DFT results

Task: estimate the DFT-HSE06 result for Bi2NpRb3Te6 (space group No. 12).
Answer: theoretical VBM–CBM gap 2.24 eV

Q: What does DFT-r2SCAN give for quaternary Heusler AlCoFeTi?
A: The theoretical VBM–CBM gap is 0.43 eV.

Q: What does DFT-HSE06 give for La2MoO6 (space group No. 121)?
A: The theoretical VBM–CBM gap is 5.01 eV.
In experiments on it, the band gap is 3.65 eV (powder, absorption edge from reflection spectrum).

Q: What does r2SCAN+rVV10 give for FeNb3S2Se8 (space group No. 6)?
A: The theoretical VBM–CBM gap is 0.00 eV.

Task: estimate the DFT-HSE06 result for AlNbO4 (space group No. 13).
Answer: theoretical VBM–CBM gap 4.75 eV

Task: estimate the DFT-HSE06 result for fct FePt.
Answer: theoretical VBM–CBM gap 0.00 eV

Task: estimate the DFT-HSE06 result for N2SSr4 (space group No. 63).
Answer: theoretical VBM–CBM gap 1.32 eV

Task: estimate the DFT-HSE06 result for Co6F11O (space group No. 38).
Answer: theoretical VBM–CBM gap 2.66 eV

Q: What does DFT-HSE06 give for H4I5U (space group No. 79)?
A: The theoretical VBM–CBM gap is 1.57 eV.

Task: estimate the DFT-HSE06 result for CeCl8Na2Ti (space group No. 10).
Answer: theoretical VBM–CBM gap 3.02 eV

Task: estimate the DFT-HSE06 result for C15H18ClF2NO (space group No. 5).
Answer: theoretical VBM–CBM gap 5.04 eV

Task: estimate the DFT-r2SCAN result for Ge6Ti2W (space group No. 21).
Answer: theoretical VBM–CBM gap 0.00 eV